First-principles data

hexagonal Mo2TaB6 (space group P6/mmm) was studied in GGA-PBE, where its density of electronic states g(E) within roughly 0.2 eV on either side of the Fermi level equals 0.478 states/eV per atom.
Within r2SCAN+rVV10, trigonal ordered HfS1.5Se0.5 (space group P3m1) ((0001) in-plane biaxial strain of -1.5%) is found to have a calculated lowest direct bandgap of 1.621 eV.
cubic perovskite GeTiO3 was studied in r²SCAN, where its CBM effective mass equals 0.29 m_0.
Within GGA-PBE, a 2D sheet of ordered W0.5Mo0.5S2 (biaxial strain ε_∥ = +0.5%) is found to have an ionization energy of 5.8 eV.
Within PET-OMat-S (machine-learned potential), orthorhombic PtFeB2 (space group Amm2) is found to have an atomic volume of 9 Å³/atom.
monoclinic ZrHf2SiSe8 (space group Cm) was studied in GGA-PBE, where its atomic volume equals 28 Å³/atom.
monoclinic Ta2W2Ti (space group Cm) (-3.6% [001] uniaxial strain) was studied in optB88-vdW, where its density of electronic states g(E) within roughly 0.2 eV on either side of the Fermi level equals 1.129 states/eV per atom.
orthorhombic Ti3Hf2SiCN3 (space group Imm2) (at p = 6 GPa) was studied in GGA-PBEsol, where its a equals 3.106 Å, its b equals 4.402 Å, its unit cell dimension c equals 17.67 Å, its ρ equals 8.010 g/cm³, its ⟨d_NN⟩ equals 2.128 Å and its shortest C–neighbor distance in the first coordination shell equals 2.082 Å.
Ge4SSe3 (space group Pm) (at 1 GPa) was studied in DFT-LDA, where its CBM effective mass equals 0.20 m_0.
trigonal In6PAs2Sb3 (space group P3m1) was studied in PET-OMat-S (machine-learned potential) (remark: without LO-TO splitting), where its top zone-centre optical mode equals 281 1/cm.
Within GGA-PBEsol, monoclinic ordered Ge0.5Si0.5O2 (space group P2_1) ((001) in-plane biaxial strain of +1.5%) is found to have an a of 5.049 Å, a b of 5.087 Å, a unit cell dimension c of 7.004 Å, a ρ of 3.040 g/cm³ and an ε_⊥ (normal to the (001) plane) of -0.233 %.
monoclinic ordered Na0.5Li0.5AgIn2S4 (space group C2) ((001) in-plane biaxial strain of +1.5%) was studied in GGA-PBEsol, where its CBM effective mass equals 0.17 m_0.
Within HSE, trigonal ordered Ga0.75Al0.25As0.75Sb0.25 (space group P3m1) is found to have a calculated lowest direct bandgap of 0.425 eV.
Within WC, AlB2-type TiB2 is found to have a density of electronic states g(E) within roughly 0.2 eV on either side of the Fermi level of 0.131 states/eV per atom.
alpha-Sn (space group Fd-3m) ((001) in-plane biaxial strain of -0.5%) was studied in GGA-PBEsol, where its density of electronic states g(E) within roughly 0.2 eV on either side of the Fermi level equals 0.062 states/eV per atom, its strain energy equals 0.445 meV per atom and its average in-plane stress (tensile positive) equals -0.309 GPa.
Within GFN1-xTB (tight binding), RuO2 (space group Fm-3m) is found to have an atomic volume of 10 Å³/atom. Experiment gives RuO2 (P42/mnm) a volume of 10.46 Å³/atom (diffraction).
tetragonal AlRuLa2O6 (space group P4/mmm) was studied in GGA-PBE, where its density of electronic states g(E) within roughly 0.2 eV on either side of the Fermi level equals 0.353 states/eV per atom.
monoclinic ordered Ga0.875Al0.125N (space group Cm) (-1.5% [010] uniaxial strain) was studied in MACE-MPA-0+D3(BJ) (machine-learned potential), where its strain energy equals 2.188 meV per atom and its uniaxial stress (tension positive) equals -4.168 GPa.
Within PBE+D3(BJ), orthorhombic ordered Bi2S1.5Te1.5 (space group Immm) (at p = 2 GPa) is found to have a density of electronic states g(E) within roughly 0.2 eV on either side of the Fermi level of 0.640 states/eV per atom.
Within PBE0, orthorhombic BiAgPCl (space group Pmn2_1) (-0.75% [100] uniaxial strain) is found to have a calculated lowest direct bandgap of 1.606 eV.
LiBGeO4 (space group I-4) (+2.4% biaxial strain in the (001) plane) was studied in GGA-PBEsol, where its frequency of the lowest Γ-point optical mode (negative values denote imaginary frequencies) equals 228.1 1/cm.
Within GLLB-SC, a sheet of HfS2 (+1% uniaxial strain along a shortest lattice vector) is found to have a calculated lowest direct bandgap of 3.282 eV.
Within GGA-PBE, monoclinic InSc2YN4 (space group P2/m) (remark: doubtful: it includes the strain energy of another functional's geometry) is found to have a formation energy of -1.3 eV/atom.
cubic NbYPb2O6 (space group Fm-3m) was studied in GGA-PBEsol, where its ρ equals 7.965 g/cm³, its ⟨d_NN⟩ equals 2.189 Å, its a equals 8.326 Å and its average distance from the Pb site to its 12 nearest neighbors equals 2.946 Å.
Within WC, tetragonal SiO2 (space group I-4m2) ((100) in-plane biaxial strain of +1.5%) (remark: doubtful) is found to have a m_h* (harmonic average over directions) of 2.598 m_0.
Within GW (G₀W₀@PBE), orthorhombic GeHfO4 (space group Cmmm) is found to have a calculated lowest direct bandgap of 3.274 eV.
monoclinic RuCoPt2Si4 (space group Pm) was studied in PET-OMat-S (machine-learned potential), where its atomic volume equals 14 Å³/atom.
orthorhombic Sn3CuAu2 (space group Cmc2_1) was studied in GGA-PBE, where its atomic volume equals 22 Å³/atom.
Within GGA-PBE, tetragonal ordered Ga0.4Al0.6As (space group I-4m2) ((001) in-plane biaxial strain of -0.8%) is found to have a frequency of the lowest Γ-point optical mode (negative values denote imaginary frequencies) of 58.55 1/cm.
Within RPBE, Fe3Ge (space group Pm-3m) is found to have a total magnetic moment per atom of 1.7 μB per atom. Experimentally, it has a saturation moment per atom of 1.65 μB (cubic).
TiSi (space group Cmmm) was studied in optB88-vdW, where its density of electronic states g(E) within roughly 0.2 eV on either side of the Fermi level equals 0.592 states/eV per atom and its average Fermi velocity equals 4.177 10⁵ m/s.
trigonal SnHf2Se6 (space group P-3m1) was studied in PBE+D3(BJ), where its bulk modulus B equals 35 GPa.